Simulation summary

* TlGeAsO6 (P-31c), wavelength: 589: HSE06 with independent particles, at 589 nm refractive index at 589 nm, if that lies below the direct gap, on HSE06's bands 2.07, birefringence at 589 nm, if that lies below the direct gap, on HSE06's bands 0.020
* Ruddlesden–Popper Sr3Sn2O7 (Cmc21): DFT-r2SCAN density 5.96 g/cm³, energy above competing phases 0 meV/atom, cohesive energy 5.23 eV/atom
* (110) Be2BPN4 surface (I-4): DFT-r2SCAN (remark: may be polar) surface energy 2.88 J/m²
* K2SeS4 (P-1): HSE06+D3 volume 27.0 Å³ per atom
* Bi2MgO4 (R-3m): r²SCAN+rVV10 density 8.16 g/cm³, energy above competing phases 377 meV/atom, cohesive energy 4.06 eV/atom
* NaSiBO4 (Pca21): DFT-r2SCAN density 2.81 g/cm³, energy above competing phases 63 meV/atom, cohesive energy 5.99 eV/atom
* BiIn(BO3)2 (R-3): DFT-HSE06 magnetic moment 0.00 μB per atom
* Pd2CuAg (P4/mmm): DFT-r2SCAN formation energy -0.08 eV per atom
* TiRuO3 (R-3), nitrogen substituting for oxygen (N_O): the study of a defect (r²SCAN+rVV10, against HSE06's band edges) defect's formation energy in mid-gap, under the growth that favours it 1.84 eV
* Cu13Ta6Nb6O36 (C2/m): DFT-r2SCAN (remark: the magnetic order is undecided) magnetic moment 0.02 μB per atom
* (001) Na2HgSe2 surface (C2/m): r²SCAN+rVV10 ionization energy 5.43 eV
* SrWO4 (strontium tungsten oxide) (I41/amd): DFT-HSE06 calculated least direct gap 6.15 eV
* La2Ru3Al (R-3m): revTPSS density 9.02 g/cm³, states at Fermi level 0.98 per eV per atom
* Li2Mg2O3 (R-3m): DD-r²SCANH calculated band gap 8.76 eV
* Ti6InGa2 (C2/m): DFT-r2SCAN bulk modulus 114 GPa
* LiAl5Sb4Te2 (C2): DFT-HSE06 calculated band gap 1.79 eV
* Co2NiBeSi4 (R-3m): DFT-r2SCAN bulk modulus 194 GPa
* MgTa2F12·2H2O (P-1), without spin polarization: r²SCAN+rVV10 calculated band gap 5.63 eV
* Ti8C7 (Fm-3m): DFT-r2SCAN density 4.80 g/cm³, cohesive energy 7.01 eV/atom, states at Fermi level 0.113 per eV per atom
* Fe8Ga (C2/m): DFT-r2SCAN magnetic moment 2.30 μB per atom
* Cu2GaAlSe2S2 (C2): DFT-r2SCAN electronic permittivity by r2SCAN 7.32
* CrTi16V7O40 (P1): r²SCAN+U volume 10.7 Å³ per atom
* SnSe2 (Fdd2): DFT-HSE06 calculated band gap 2.40 eV; vs expt.: SnSe2 (P-3m1): band gap = 1.2 eV (300 K, optical absorption)
* Y2Te3 (diyttrium tritelluride) (R-3m), element: Te: r²SCAN+D4 energy of a vacancy of Te in a face 3.69 eV